crystal  symmetry  system  method  remark  result  measured
NaLaO2  I41/amd  (001) surface, 8.5 Å film  DFT-PBEsol  -  theoretical lowest direct band-gap energy E<sub>dir</sub> 2.109 eV  -
(010) NbTaO<sub>5</sub> surface  Cm, No. 8  5.8 Å film  PET-OMat-S (machine-learned potential)  -  surface energy 0.62 J/m²  -
VOCl  Pmmn, No. 59  freestanding sheet, 1 layer  PBE+D3(BJ)  -  electronic DOS in a window of about ±0.2 eV centered on the Fermi energy 0.751 states/eV per atom; spin polarization near E<sub>F</sub> 100 %; maximum site-projected spin moment 1.880 μB  -
SnGe2Si9  Cm  -  PET-OMat-S (machine-learned potential)  -  Hill shear modulus 51.34 GPa; Young's modulus (Voigt–Reuss–Hill average) 125.7 GPa; ω<sub>max</sub>(Γ) of the simulation cell 470.7 cm⁻¹; excess enthalpy over a mechanical mixture of R3m GeSi<sub>3</sub> and R3m SnSi<sub>3</sub> -0.395 meV/atom; Poisson's ratio (Voigt–Reuss–Hill average) 0.224; H<sub>V</sub> (empirical estimate) 7.752 GPa  -
ScInAlN3  P3m1  (11-20) surface, 7.8 Å film  DFT-PBEsol  -  surface energy 2.28 J/m²  -
CuGaPCl  I212121  Si substituting for Ga, 12.5% Si  DFT-PBE  doubtful  net spin magnetisation per cell 0.089 μB; maximum site-projected spin moment 0.008 μB  -
(110) pyrite-type ZnSe<sub>2</sub> surface  Pa-3, No. 205  6.7 Å film  PET-OMat-S (machine-learned potential)  -  surface energy 0.32 J/m²  -
(11-20) SnCdTe<sub>3</sub> surface  R3m, No. 160  8.9 Å film  DFT-PBE  -  surface energy -0.01 J/m²  -
WC  P63mc  -  DFT-PBE  -  E<sub>f</sub> 0.42 eV atom⁻¹  WC (hexagonal, P-6m2): formation enthalpy -38.1 kJ/mol (298 K, error above 10%)
(001) epsilon-Ti<sub>2</sub>N surface  P4<sub>2</sub>/mnm, No. 136  6.1 Å film  PET-MAD-S 1.6 (machine-learned potential)  -  surface energy 2.94 J/m²  -
MoWCr<sub>2</sub>N<sub>4</sub>  P3m1, No. 156  -  DFT-PBEsol  -  electronic DOS in a window of about ±0.4 eV centered on the Fermi energy 0.594 states/eV per atom  -
(11-20) GaBP<sub>2</sub> surface  P3m1, No. 156  5.2 Å film  PET-OMat-S (machine-learned potential)  -  surface energy 0.60 J/m²  -
Cs4HfZrIBr11  Cm  -  DFT-PBE  doubtful  CBM effective mass 1.75 mₑ  -
Li2TaPO6  R3  W substituting for P, 1 in 4  DFT-PBEsol  doubtful  net spin magnetisation per cell 0.332 μB; maximum site-projected spin moment 0.177 μB  -
4H-NbSe<sub>2</sub>  -  -  PBE+D3(BJ)  -  a 3.426 Å; lattice constant c 24.48 Å  a = 3.44, c = 25.24 Å (4-layer polytype, refined powder X-ray diffraction)
GaIn<sub>3</sub>Te<sub>2</sub>Se<sub>2</sub>  P3m1, No. 156  neutral In on the Te site (next to 3 In), 32-atom cell  PBE+D3(BJ)  doubtful  net spin magnetisation per cell 0.319 μB; maximum site-projected spin moment 0.025 μB  -